* cubic monocalcium silicate perovskite, -3% uniaxial deformation along [001]: TASK theoretical band gap E<sub>g</sub> 6.36 eV
* rhombohedral Ag<sub>2</sub>Cu<sub>5</sub> (R-3m): DFT-PBEsol theoretical band gap E<sub>g</sub> 0.00 eV
* Ca2SiSe4 (Cmmm): DFT (LDA) theoretical band gap E<sub>g</sub> 0.00 eV
* B20 RuGe (P213), +1.5% uniaxial strain along [001], other dimensions held: TASK (remark: doubtful: the gap is so narrow that the bands may be crossed or inverted) theoretical band gap E<sub>g</sub> 0.12 eV; vs measured: unstrained RuGe (B20 cubic, P213): band gap = 0.15 eV (ceramic, electrical resistivity)
* Nb2Os3Co (R-3m): DFT-PBEsol theoretical band gap E<sub>g</sub> 0.00 eV
* rhombohedral CaTlInPbI<sub>6</sub> (R3): hybrid DFT (HSE06) theoretical band gap E<sub>g</sub> 3.23 eV
* C12H12S4 (P21/c), at 0.5 GPa: HSE06+D3(BJ) theoretical band gap E<sub>g</sub> 2.32 eV
* Li2CaZrAs4 (P4mm), +1.5% biaxial strain in the (110) plane, other dimensions held: LAK theoretical band gap E<sub>g</sub> 0.00 eV